compound & space group & method & remark & result & measured \\
\hline
PdRu7Si4 & I-42m & PET-OMat-S (machine-learned potential) & - & elastic stiffness c44 24.09 GPa; Poisson's ratio (Hill) 0.411; polycrystalline longitudinal sound velocity 5.538 km/s; speed of sound (shear waves, polycrystal) 2.155 km/s; Θ_D (elastic) 295.3 K & - \\
rhombohedral CuGePAs & #160 & PET-OMat-S (machine-learned potential) & - & elastic stiffness c44 24.18 GPa; Poisson's ratio (Hill) 0.340; polycrystalline longitudinal sound velocity 4.627 km/s; speed of sound (shear waves, polycrystal) 2.277 km/s; Θ_D (elastic) 278.1 K & - \\
hexagonal IrZrGe & #189 & MACE-MPA-0 (machine-learned potential) & - & elastic stiffness c44 108.1 GPa; Poisson's ratio (Hill) 0.310; polycrystalline longitudinal sound velocity 5.184 km/s; speed of sound (shear waves, polycrystal) 2.718 km/s; Θ_D (elastic) 352.7 K & IrZrGe (Pnma): Debye temperature = 374 K (polycrystal, calorimetric, T^3 term of low-temperature specific heat) \\
Gd3NiAg2 & P4/mmm & MACE-MPA-0 (machine-learned potential) & - & elastic stiffness c44 23.56 GPa; Poisson's ratio (Hill) 0.332; polycrystalline longitudinal sound velocity 3.317 km/s; speed of sound (shear waves, polycrystal) 1.662 km/s; Θ_D (elastic) 194.4 K & - \\
tetragonal GeO₂ & #141 & PET-OMAD-S (machine-learned potential) & - & elastic stiffness c44 85.96 GPa; Poisson's ratio (Hill) 0.285; polycrystalline longitudinal sound velocity 7.298 km/s; speed of sound (shear waves, polycrystal) 4.003 km/s; Θ_D (elastic) 607.1 K & GeO2 (amorphous): Poisson's ratio = 0.192; GeO2 (rutile, P42/mnm): longitudinal speed of sound = 8.56 km/s (298 K), transverse speed of sound = 4.9 km/s (298 K), Debye temperature = 773.3 K (293 K, from elastic constants, Hill average of single-crystal elastic constants, ultrasonic pulse) \\
rhombohedral IrCoSi₄ & #166 & PET-OMat-S (machine-learned potential) & - & elastic stiffness c44 62.76 GPa; Poisson's ratio (Hill) 0.373; polycrystalline longitudinal sound velocity 5.698 km/s; speed of sound (shear waves, polycrystal) 2.562 km/s; Θ_D (elastic) 354.8 K & - \\
Hg5S4Te & R3m & DFT-PBEsol & - & elastic stiffness c44 11.72 GPa; Poisson's ratio (Hill) 0.379; polycrystalline longitudinal sound velocity 3.086 km/s; speed of sound (shear waves, polycrystal) 1.362 km/s; Θ_D (elastic) 152.5 K & - \\
tetragonal In₄NP₂As & #115 & GFN1-xTB (tight binding) & - & elastic stiffness c44 23.31 GPa; Poisson's ratio (Hill) 0.356; Vickers hardness (empirical model) 3.073 GPa; polycrystalline longitudinal sound velocity 4.181 km/s; speed of sound (shear waves, polycrystal) 1.974 km/s; Θ_D (elastic) 228.5 K & - \\
trigonal ScCaNaF₆ & #143 & SevenNet-0 (machine-learned potential) & - & elastic stiffness c44 45.65 GPa; Poisson's ratio (Hill) 0.287; polycrystalline longitudinal sound velocity 6.425 km/s; speed of sound (shear waves, polycrystal) 3.514 km/s; Θ_D (elastic) 513.7 K & - \\
tetragonal IrSi₂ & #140 & PET-OMat-S (machine-learned potential) & - & elastic stiffness c44 35.56 GPa; Poisson's ratio (Hill) 0.336; polycrystalline longitudinal sound velocity 5.578 km/s; speed of sound (shear waves, polycrystal) 2.769 km/s; Θ_D (elastic) 379.4 K & - \\
LiCd2GaO4 & I-42m & MACE-MPA-0 (machine-learned potential) & - & elastic stiffness c44 45.27 GPa; Poisson's ratio (Hill) 0.337; polycrystalline longitudinal sound velocity 4.654 km/s; speed of sound (shear waves, polycrystal) 2.306 km/s; Θ_D (elastic) 318.7 K & - \\
W2RuN & P-6m2 & PET-OMat-S (machine-learned potential) & - & elastic stiffness c44 110.0 GPa; Poisson's ratio (Hill) 0.323; polycrystalline longitudinal sound velocity 5.484 km/s; speed of sound (shear waves, polycrystal) 2.804 km/s; Θ_D (elastic) 400.1 K & - \\
hexagonal CuNiCaSi & #186 & PET-OMat-S (machine-learned potential) & - & elastic stiffness c44 21.79 GPa; Poisson's ratio (Hill) 0.280; polycrystalline longitudinal sound velocity 5.330 km/s; speed of sound (shear waves, polycrystal) 2.948 km/s; Θ_D (elastic) 377.2 K & - \\
rhombohedral Hg₂Cd₃SeTe₄ & #160 & Stillinger-Weber (force field) & - & elastic stiffness c44 17.09 GPa; Poisson's ratio (Hill) 0.313; polycrystalline longitudinal sound velocity 3.211 km/s; speed of sound (shear waves, polycrystal) 1.674 km/s; Θ_D (elastic) 174.7 K & - \\
tetragonal PdSr₂ & #139 & MACE-MPA-0 (machine-learned potential) & - & elastic stiffness c44 6.96 GPa; Poisson's ratio (Hill) 0.293; polycrystalline longitudinal sound velocity 2.797 km/s; speed of sound (shear waves, polycrystal) 1.513 km/s; Θ_D (elastic) 153.0 K & - \\
tetragonal ZnNa₄ & #139 & DFT-r2SCAN & - & elastic stiffness c44 7.07 GPa; Poisson's ratio (Hill) 0.345; polycrystalline longitudinal sound velocity 2.980 km/s; speed of sound (shear waves, polycrystal) 1.451 km/s; Θ_D (elastic) 154.4 K & - \\
NaYW2O8 & I-4 & PET-OMAD-S (machine-learned potential) & - & elastic stiffness c44 24.38 GPa; Poisson's ratio (Hill) 0.381; polycrystalline longitudinal sound velocity 4.048 km/s; speed of sound (shear waves, polycrystal) 1.775 km/s; Θ_D (elastic) 257.0 K & - \\
trigonal Ir₄Cu₃Ge₂ & #164 & MACE-MPA-0 (machine-learned potential) & - & elastic stiffness c44 56.82 GPa; Poisson's ratio (Hill) 0.388; polycrystalline longitudinal sound velocity 4.587 km/s; speed of sound (shear waves, polycrystal) 1.962 km/s; Θ_D (elastic) 277.0 K & - \\
rhombohedral CdPdScBa & #160 & MACE-MPA-0 (machine-learned potential) & - & elastic stiffness c44 14.70 GPa; Poisson's ratio (Hill) 0.324; polycrystalline longitudinal sound velocity 2.743 km/s; speed of sound (shear waves, polycrystal) 1.400 km/s; Θ_D (elastic) 150.3 K & - \\
Ta2NbN3 & P63/mmc & PET-MAD-S 1.6 (machine-learned potential) & - & elastic stiffness c44 284.1 GPa; Poisson's ratio (Hill) 0.189; polycrystalline longitudinal sound velocity 6.713 km/s; speed of sound (shear waves, polycrystal) 4.158 km/s; Θ_D (elastic) 617.9 K & - \\
MgAg2SiS4 & I-42m & PET-OMAD-S (machine-learned potential) & - & elastic stiffness c44 23.93 GPa; Poisson's ratio (Hill) 0.372; polycrystalline longitudinal sound velocity 4.759 km/s; speed of sound (shear waves, polycrystal) 2.148 km/s; Θ_D (elastic) 261.0 K & - \\
MgTiSe3 & R-3 & PET-OMat-S (machine-learned potential) & - & elastic stiffness c44 21.77 GPa; Poisson's ratio (Hill) 0.311; polycrystalline longitudinal sound velocity 4.404 km/s; speed of sound (shear waves, polycrystal) 2.306 km/s; Θ_D (elastic) 271.6 K & - \\
LaRu2B2 & I4/mmm & DFT-HSE06 & doubtful: the cell is unstable against strain in DFT & elastic stiffness c44 16.62 GPa; Poisson's ratio (Hill) 0.319 & - \\
cubic GaIrGe & #216 & DFT (LDA) & - & elastic stiffness c44 20.70 GPa; Poisson's ratio (Hill) 0.444; polycrystalline longitudinal sound velocity 4.064 km/s; speed of sound (shear waves, polycrystal) 1.288 km/s; Θ_D (elastic) 170.6 K & - \\
trigonal InGaPBi & #156 & DFT-PBEsol & - & elastic stiffness c44 19.05 GPa; Poisson's ratio (Hill) 0.300; polycrystalline longitudinal sound velocity 3.668 km/s; speed of sound (shear waves, polycrystal) 1.961 km/s; Θ_D (elastic) 214.0 K & - \\
rhombohedral MgBaSe₂ & #160 & PET-MAD-S 1.6 (machine-learned potential) & - & elastic stiffness c44 28.45 GPa; Poisson's ratio (Hill) 0.266; polycrystalline longitudinal sound velocity 4.251 km/s; speed of sound (shear waves, polycrystal) 2.399 km/s; Θ_D (elastic) 263.1 K & - \\
rhombohedral YRb₂CsI₆ & #146 & PET-MAD-S 1.6+D3(BJ) (machine-learned potential) & - & elastic stiffness c44 3.60 GPa; Poisson's ratio (Hill) 0.386; polycrystalline longitudinal sound velocity 1.917 km/s; speed of sound (shear waves, polycrystal) 0.827 km/s; Θ_D (elastic) 74.64 K & - \\
MgGa2Se4 & I-42m & PET-OMat-S (machine-learned potential) & - & elastic stiffness c44 20.34 GPa; Poisson's ratio (Hill) 0.266 & - \\
Al2SbAs & P4/mmm & PET-OMat-S (machine-learned potential) & - & elastic stiffness c44 7.93 GPa; Poisson's ratio (Hill) 0.357 & - \\
hexagonal Zn₂PtSi & #194 & PET-OMat-S (machine-learned potential) & - & elastic stiffness c44 25.98 GPa; Poisson's ratio (Hill) 0.370; polycrystalline longitudinal sound velocity 4.315 km/s; speed of sound (shear waves, polycrystal) 1.958 km/s; Θ_D (elastic) 263.6 K & - \\
rhombohedral Zn₃Hg₂S₃Te₂ & #160 & PET-OMAD-S (machine-learned potential) & - & elastic stiffness c44 17.23 GPa; Poisson's ratio (Hill) 0.342; polycrystalline longitudinal sound velocity 3.552 km/s; speed of sound (shear waves, polycrystal) 1.742 km/s; Θ_D (elastic) 199.5 K & - \\
tetragonal Ga₃MgBa & #119 & PET-MAD-S 1.6 (machine-learned potential) & - & elastic stiffness c44 43.71 GPa; Poisson's ratio (Hill) 0.193; polycrystalline longitudinal sound velocity 4.100 km/s; speed of sound (shear waves, polycrystal) 2.529 km/s; Θ_D (elastic) 289.6 K & - \\